Calculated properties

Q: What does MACE-MPA-0 (machine-learned potential) give for Mg2YIr2 in I4/mmm, #139 (remark: without LO-TO splitting)?
A: The top optical phonon is 345 cm-1.

Task: estimate the MACE-MPA-0 (machine-learned potential) result for In4NAs3 in P3m1 (at 3 GPa) (remark: without LO-TO splitting).
Answer: top optical phonon 517 cm-1

Experiment gives LaAlGe (I41md) a highest zone-centre phonon of 353 cm⁻¹ (body-centred tetragonal, single crystal, 300 K, polarised Raman).
Task: estimate the PET-OMAD-S (machine-learned potential) result for LaAlGe in I41md (remark: without LO-TO splitting).
Answer: top optical phonon 344 cm-1

Q: What does HSE06 give for TaWMo4 in Cmmm, #65 (remark: without LO-TO splitting)?
A: The top optical phonon is 296 cm-1.

Task: estimate the r2SCAN result for BeHg3S4 in I-42m, #121 (-1% (001) biaxial strain) (remark: without LO-TO splitting).
Answer: top optical phonon 498 cm-1

Task: estimate the PET-OMAD-S (machine-learned potential) result for AgSn2 in Fm-3m, #225 (+0.8% (111) biaxial strain) (remark: without LO-TO splitting).
Answer: top optical phonon 118 cm-1

Q: What does LDA give for Pb2HgZnTe4 in Pmm2, #25 (remark: doubtful: it relaxed to a cell whose proportions differ from the given one's by over 8%; without LO-TO splitting)?
A: The top optical phonon is 189 cm-1.

Q: What does GAM give for K2AgOBr in P4/mmm (on the lattice of K2NaOBr) (remark: without LO-TO splitting)?
A: The top optical phonon is 321 cm-1.

Experiment gives CuInSe2 (I-42d) a highest zone-centre phonon of 212 cm⁻¹ (unpolarised far-infrared reflectivity).
Task: estimate the LDA result for copper indium diselenide (CuInSe2) in R3m, #160 (remark: without LO-TO splitting).
Answer: top optical phonon 232 cm-1

Q: What does MACE-MPA-0 (machine-learned potential) give for barium indate (Ba2In2O5) in P4/mmm, #123 (remark: without LO-TO splitting)?
A: The top optical phonon is 650 cm-1.

Task: estimate the r2SCAN result for Ba2La2InGa3Al4 in I4mm, #107 (lattice parameters set to Ba2Sr2InGa3Al4 values) (remark: without LO-TO splitting).
Answer: top optical phonon 280 cm-1

Q: What does r2SCAN give for Y3PdAg2 in P4/mmm, #123 (under an applied pressure of 1 GPa) (remark: without LO-TO splitting)?
A: The top optical phonon is 163 cm-1.

Q: What does PET-OMat-S (machine-learned potential) give for Mn2CoPt9 in P-3m1 (remark: not the ground state; without LO-TO splitting)?
A: The top optical phonon is 200 cm-1.

Task: estimate the r2SCAN result for HgZnS2 in Pna2_1, #33 (+2% (001) biaxial strain) (remark: without LO-TO splitting).
Answer: top optical phonon 316 cm-1

Q: What does PET-OMat-S (machine-learned potential) give for Hf2MnN in Cmcm, #63 (remark: without LO-TO splitting)?
A: The top optical phonon is 495 cm-1.

Task: estimate the HSE06 result for Zn2Ge2P3Sb in C2, #5 (remark: without LO-TO splitting).
Answer: top optical phonon 382 cm-1